When Sr₂PbTiO₆ (strontium lead titanium oxide) (space group I4/m, no. 87) is calculated with DFT-PBEsol, the lattice constant a is 5.652 Å, the lattice constant c is 8.218 Å, the density is 6.659 g/cm³, the mean distance to the nearest neighbour is 2.096 Å and the mean distance from Sr to its 8 nearest neighbours is 2.698 Å.

We ran DFT-PBEsol on ZrTiSi₂ (zirconium titanium silicide) (space group P2₁/m, no. 11) and found that its lattice constant a is 5.138 Å, its lattice constant b is 3.698 Å, its lattice constant c is 6.735 Å, its density is 5.069 g/cm³, its mean distance to the nearest neighbour is 2.530 Å and its β of the conventional cell is 91.21 °.

We ran DFT-PBE on Cl substituting for Se in Bi2O2Se (space group I4/mmm) (1 in 5) and found that its lattice constant a is 3.968 Å, its lattice constant c is 12.23 Å, its mean distance from the doped site to its 20 nearest neighbours is 3.604 Å and its change in volume per atom is 0.687 %.

When CrPtSe₄ (chromium platinum selenide) (space group P-3m1, no. 164) is calculated with rev-vdW-DF2, the lattice constant a is 3.675 Å and the lattice constant c is 10.52 Å.

When yttrium monophosphide (YP) (space group Fm-3m, no. 225) is calculated with DFT-PBEsol, the lattice constant a is 5.600 Å, the density is 4.533 g/cm³, the mean distance to the nearest neighbour is 2.800 Å and the shortest distance between two atoms is 2.800 Å. When it is measured, a = 5.661 Å (X-ray diffraction) and the density is 4.32 g/cm³ (X-ray).

We ran DFT-PBE on Ge substituting for Si in NiSi2 (space group Fm-3m) (1 in 16) and found that its lattice constant a is 5.464 Å, its mean distance from the doped site to its 4 nearest neighbours is 2.410 Å and its change in volume per atom is 1.124 %.

When a substitutional bismuth impurity at the iridium site in iridium ditelluride (IrTe₂) (space group P-3m1, no. 164) (1 in every 9 substituted) is calculated with PBE+D3(BJ), the lattice constant a is 4.013 Å, the lattice constant c is 5.221 Å, the mean distance from the doped site to its 6 nearest neighbours is 2.984 Å and the change in volume per atom is 3.463 %.

When zincblende GeSi is calculated with DFT-PBE, the lattice constant a is 5.597 Å, the density is 3.815 g/cm³, the mean distance to the nearest neighbour is 2.424 Å and the mean distance from Ge to its 4 nearest neighbours is 2.424 Å.

We ran DFT-PBEsol on Li₁₆NbOP₈Ta (space group R3, no. 146) and found that its lattice constant a is 7.012 Å and its lattice constant c is 29.84 Å.

We ran DFT-r2SCAN on Zn substituting for Al (site 3 of 3) in InAlAsSb (space group P3m1) (1 in 9) and found that its lattice constant a is 4.301 Å, its lattice constant c is 21.48 Å, its mean distance from the doped site to its 4 nearest neighbours is 2.583 Å and its change in volume per atom is -0.736 %.

We ran DFT-PBE on Pb substituting for In (site 4 of 7) in In7As2Sb5 (space group R3m) (4.76% Pb) and found that its lattice constant a is 4.624 Å, its lattice constant c is 79.00 Å, its mean distance from the doped site to its 4 nearest neighbours is 2.927 Å and its change in volume per atom is 0.890 %.

When a substitutional cadmium impurity at the indium site (site 2 of 3) in As₂Ga₂In₃P₃ (space group Cm, no. 8) (1 in every 9 substituted) is calculated with DFT-PBE, the lattice constant a is 7.194 Å, the lattice constant b is 4.153 Å, the lattice constant c is 17.11 Å, the mean distance from the doped site to its 4 nearest neighbours is 2.579 Å and the change in volume per atom is -0.309 %.

We ran DFT (LDA) on InGa₂AlAs₄ (indium gallium aluminum arsenide) (space group P1, no. 1) and found that its lattice constant a is 4.045 Å, its lattice constant b is 7.008 Å and its lattice constant c is 7.023 Å.

When Ga2SeS (space group P-3m1) is calculated with PBE+D3(BJ), the lattice constant a is 3.680 Å, the lattice constant c is 15.66 Å, the density is 4.529 g/cm³, the mean distance to the nearest neighbour is 2.408 Å and the mean spacing of the layers is 7.831 Å.

When a substitutional phosphorus impurity at the sulfur site in SrCu₂S₂ (strontium copper sulfide) (space group I4/mmm, no. 139) (1 in every 10 substituted) is calculated with DFT-PBEsol, the lattice constant a is 3.762 Å, the lattice constant c is 12.18 Å, the mean distance from the doped site to its 4 nearest neighbours is 2.298 Å and the change in volume per atom is 0.537 %.

When a substitutional selenium impurity at the fluorine site in fluorite calcium fluoride (1 in every 16 substituted) is calculated with DFT-PBEsol, the lattice constant a is 5.581 Å, the mean distance from the doped site to its 4 nearest neighbours is 2.626 Å and the change in volume per atom is 9.181 %.

We ran DFT-PBE on PbGe (lead germanide) (space group F-43m, no. 216) and found that its lattice constant a is 6.429 Å, its density is 6.995 g/cm³, its mean distance to the nearest neighbour is 2.784 Å and its shortest distance between two atoms is 2.784 Å.

We ran DFT-PBE on a substitutional iodine impurity at the sulfur site (3-fold site) in a sheet of Bi₄S₃Te₃ (1 in every 6 substituted) and found that its lattice constant a is 4.345 Å, its lattice constant b is 7.369 Å, its height between the outermost atoms is 7.689 Å, its mean distance from the doped site to its 3 nearest neighbours is 3.252 Å and its change in area per atom is 4.255 %.

When Pt5NiGe3Si (space group Amm2) is calculated with DFT-PBEsol, the lattice constant a is 7.360 Å, the lattice constant b is 3.471 Å and the lattice constant c is 11.93 Å.

When zinc(II) oxide (ZnO) (space group P4₂/mnm, no. 136) is calculated with DFT-r2SCAN, the lattice constant a is 5.513 Å, the lattice constant c is 3.249 Å, the density is 5.474 g/cm³, the mean distance to the nearest neighbour is 1.939 Å and the shortest distance between two atoms is 1.939 Å. As measured, ZnO (P63mc) has a density of 5.6 g/cm³ (pigment).

We ran DFT-PBE on BaSrNb₂O₆ (barium strontium niobium oxide) (space group P4/mmm, no. 123) and found that its lattice constant a is 5.789 Å and its lattice constant c is 4.084 Å.

We ran DFT-PBEsol on Li₁₅ZnSi₈ (lithium zinc silicide) (space group R3m, no. 160) and found that its lattice constant a is 8.600 Å and its lattice constant c is 18.01 Å.

We ran DFT-PBEsol on Mg2SnS3 (space group Immm) and found that its lattice constant a is 3.776 Å, its lattice constant b is 5.490 Å, its lattice constant c is 11.49 Å, its density is 3.675 g/cm³, its mean distance to the nearest neighbour is 2.614 Å and its shortest distance between two atoms is 2.564 Å.

When AlAsFe₆N₂ (space group I-42m, no. 121) is calculated with DFT-PBE, the lattice constant a is 5.198 Å and the lattice constant c is 7.772 Å.

When Be₂BrN₂Y (space group P-6m2, no. 187) is calculated with DFT-PBE, the lattice constant a is 3.139 Å, the lattice constant c is 8.807 Å, the density is 4.746 g/cm³, the mean distance to the nearest neighbour is 2.045 Å and the shortest distance between two atoms is 1.914 Å.

When NaPH6 (space group R-3m) is calculated with DFT-PBE, the lattice constant a is 6.381 Å, the lattice constant c is 5.974 Å, the density is 1.419 g/cm³, the mean distance to the nearest neighbour is 1.623 Å and the mean distance from P to its 6 nearest neighbours is 1.505 Å.

When a substitutional antimony impurity at the selenium site in pyrite-type palladium diselenide (12.5% Sb doping) is calculated with DFT-PBEsol, the lattice constant a is 6.195 Å, the mean distance from the doped site to its 4 nearest neighbours is 2.614 Å and the change in volume per atom is 2.151 %.

We ran DFT-PBE on delafossite copper indium oxide and found that its lattice constant a is 3.347 Å, its lattice constant c is 17.48 Å, its density is 6.182 g/cm³, its mean distance to the nearest neighbour is 1.938 Å and its shortest distance between two atoms is 1.849 Å. In experiments on it, a = 3.292, c = 17.388 Å (delafossite).

We ran DFT-PBE on ScHf3Al12 (space group P4mm) and found that its lattice constant a is 4.007 Å and its lattice constant c is 17.22 Å.

When Hf4Ni4Si3Ge (space group P-43m) is calculated with DFT-PBE, the lattice constant a is 5.802 Å.

We ran DFT-PBE on Pb substituting for Ta in HfTa2Nb4N7 (space group C2/m) (1 in 6) and found that its lattice constant a is 10.38 Å, its lattice constant b is 3.146 Å, its lattice constant c is 9.706 Å, its mean distance from the doped site to its 6 nearest neighbours is 2.415 Å and its change in volume per atom is 2.962 %.

We ran DFT (LDA) on PdCo₃Si₈ (palladium cobalt silicide) (space group Cmmm, no. 65) and found that its lattice constant a is 7.568 Å, its lattice constant b is 10.88 Å and its lattice constant c is 3.761 Å.